Simulation summary

| Formula | Symmetry | Theory | Volume [Å³/atom] | experimental value |
|---|---|---|---|---|
| tetragonal Pb3Se4Sr | I4/mmm | r²SCAN+rVV10 | 29.3 | - |
| orthorhombic NaP2PtRb | Cmcm | r²SCAN | 24.1 | - |
| orthorhombic CGaTeY4 | Cmcm | r²SCAN | 25.0 | - |
| Co4Sb3As | Pmm2 | r²SCAN | 16.0 | - |
| Fe3Zn22 | C2/m | r²SCAN | 14.0 | - |
| orthorhombic AgSr2Te3 | Cmcm | r²SCAN+rVV10 | 32.9 | - |
| orthorhombic GaSiSrZn2 | Imm2 | r²SCAN | 19.5 | - |
| hexagonal AuHf3N2 | P6_3/mmc | r²SCAN | 14.4 | - |
| Sr2Rh12Ge7 | P-6 | r²SCAN | 16.0 | - |
| monoclinic AuBr5Tl2 | C2/m | r²SCAN+rVV10 | 31.1 | - |
| monoclinic Ag2Ba3Si2 | C2/m | r²SCAN | 31.5 | - |
| LaZn2InAl | I-4m2 | r²SCAN | 21.1 | - |
| monoclinic AuCuS4 | P2/c | r²SCAN | 19.1 | - |
| orthorhombic BaHPSr | Amm2 | r²SCAN+rVV10 | 27.2 | - |
| monoclinic C14H10ClN3Pt | C2/c | r²SCAN+rVV10 | 10.4 | - |
| orthorhombic Bi2InNaRb2 | Ibam | r²SCAN+rVV10 | 37.8 | - |
| C16H17ClN4OS | P-1 | r²SCAN+rVV10 | 9.9 | - |
| triclinic CuO3Pd | P-1 | r²SCAN+U | 10.5 | - |
| tetragonal BiCr2CuO8 | I-4m2 | r²SCAN+U | 13.2 | - |
| monoclinic C7H7CoNO6 | C2/c | r²SCAN+rVV10 | 9.2 | volume 9.58 Å³/atom (293 K, diffraction) |
| tetragonal AuCa2NNi | P4/mmm | r²SCAN | 17.9 | - |
| tetragonal AgMo2O8Y | I-4m2 | r²SCAN | 14.7 | - |
| monoclinic C12H11ClO | Cc | r²SCAN+rVV10 | 9.3 | - |
| orthorhombic AsNi4Y | Cmmm | r²SCAN | 13.7 | - |